Calculated properties

PET-OMat-S+D3(BJ) (machine-learned potential) run on Mo1 S4 Sn1 (#187), +4.5% uniaxial strain along [0001], other dimensions held finished: strain energy per atom = 5.115 meV per atom, uniaxial normal stress (compression negative) = 1.538 GPa
r2SCAN+D3(BJ) run on Ge1 I2 La2 (#166) finished: volume = 38 Å³/atom [measured: volume 37.51 Å³/atom (diffraction)]
DFT (PBE) run on AuCu3-type ScIn3, -3.6% uniaxial strain along [111] finished: electronic density of states near the Fermi level (within about 0.2 eV) = 0.482 states/eV per atom
DFT (LDA) run on GaBAs2 (R3m), at 12 GPa finished: calculated minimum direct band gap = 0.915 eV
DFT (PBEsol) run on C3 Ti4 (#160), +1% uniaxial strain along [0001] finished: average transverse strain = -0.146 %
MACE-MPA-0+D3(BJ) (machine-learned potential) run on Lu1 O3 Sc1 (#155) (remark: without LO-TO splitting) finished: ω_max(Γ) = 616 cm^-1
EAM (force field) run on Al3 Cu1 Ni1 (#156), +3.6% shear strain between [1-100] and [0001] finished: strain energy per atom = 1.172 meV per atom, shear stress = 0.641 GPa
mBJ run on Ga1 P1 (#166), -2.4% biaxial strain in the (10-10) plane finished: mh* (harmonic average over directions) = 0.315 m_0 [measured: unstrained Ga1 P1 (sphalerite, F-43m): hole mass 0.67 m_e]
SevenNet-0 (machine-learned potential) run on Bi1 Na1 O2 (#166) finished: elastic modulus C44 = 22.08 GPa, Poisson's ratio from the Hill-averaged bulk and shear moduli = 0.288, longitudinal wave speed cL in a polycrystal = 3.791 km s⁻¹, aggregate shear-wave velocity VS = 2.069 km s⁻¹, θD^el = 275.1 K
PBE+D4 run on Zintl phase NaTl, +3% biaxial strain in the (110) plane finished: calculated band gap = 0.0 eV
PBE+D3 run on vacancy-ordered double perovskite Rb2SnBr6 (Fm-3m) finished: calculated band gap = 0.9 eV
PET-MAD-S 1.6+D3(BJ) (machine-learned potential) run on Se (#152) (remark: doubtful: it relaxed to a cell whose proportions differ from the given one's by over 8%) finished: volume = 28 Å³/atom [measured: volume 27.10 Å³/atom (diffraction)]
DFT (PBEsol) run on As1 Au1 Ca1 (#194), -1% biaxial strain in the (10-10) plane finished: calculated band gap = 0.0 eV
DFT (LDA) run on S2 W1 (#194), +2.4% biaxial strain in the (0001) plane finished: frequency of the lowest Γ-point optical mode (negative values denote imaginary frequencies) = 29.29 cm^-1
DFT (PBEsol) run on O3 Pb1 Zr1 (#99) finished: mh* (harmonic average over directions) = 0.565 m_0
SevenNet-l3i5 (machine-learned potential) run on Au1 Mn1 P1 (#189) (remark: doubtful: it relaxed to a cell whose proportions differ from the given one's by over 8%; without LO-TO splitting) finished: ω_max(Γ) = 342 cm^-1
DFT (LDA) run on PbZnTe2 (R-3m) finished: volume = 27 Å³/atom
DFT (PBEsol) run on LaLuS2Cl2 (R3m), at 6 GPa finished: volume = 22 Å³/atom
DFT (PBEsol) run on Au1 Ni1 O2 (#194), -3% uniaxial strain along [1-100] finished: net magnetic moment μ = 0.2 μB/atom
DFT (PBEsol) run on Bi1 O3 Sc1 (#9), -3.6% biaxial strain in the (100) plane finished: calculated minimum direct band gap = 2.487 eV
TPSS run on Al3 Ga2 N5 (#119), at 6 GPa finished: calculated minimum direct band gap = 2.993 eV [measured: Al3 Ga2 N5 (alloy, P63mc): band gap 5.0 eV (film, 10 K, band-edge photoluminescence peak)]
LDA (VWN) run on PtCu3 (Pm-3m) finished: calculated band gap = 0.0 eV [measured: band gap 0 eV (ordered L1_2, metallic, no gap)]
DFT (PBEsol) run on Ge2 Na1 Zn2 (#139), +1% uniaxial strain along [001] (remark: without LO-TO splitting) finished: ω_max(Γ) = 246 cm^-1
DFT (PBEsol) run on Co3 Rh1 (#187), +3.6% uniaxial strain along [0001] finished: lattice parameter a = 2.532 angstrom, cell parameter along the c axis = 8.318 angstrom, crystal density = 10.06 g cm⁻³, nearest-neighbor distance averaged over all atoms = 2.488 angstrom, shortest bond length from Co to its first coordination sphere = 2.473 angstrom, maximum distance from Co to its first-shell neighbors = 2.612 angstrom